Ca3Mo2O7 [Cc] / r2SCAN+U / calculated min. direct gap 1.50 eV / calculated Eg (with SOC) 1.46 eV
MgSiTeO6 [P-31c, no. 163] / HSE06 / calculated min. direct gap 5.44 eV
MgZnSi2P4 [I-4, no. 82] / HSE06 / calculated min. direct gap 2.02 eV
La2IrO6 [P2_1/c, no. 14] / HSE06 / calculated min. direct gap 2.02 eV
ScB3O6 [C2, no. 5] / HSE06 / calculated min. direct gap 6.56 eV
Rb2TeSe4 [C2/m] / HSE06 / calculated min. direct gap 1.79 eV
Cs3Mo2N5 [I41] / HSE06 / calculated min. direct gap 2.51 eV
BiO2 [C2/c] / HSE06 / calculated min. direct gap 2.35 eV / calculated Eg (with SOC) 2.22 eV / ρ_calc 8.95 g/cm³ [measured: band gap = 2.0 eV (powder), optical gap = 2.0 eV (monoclinic, powder, UV-Vis diffuse reflectance)]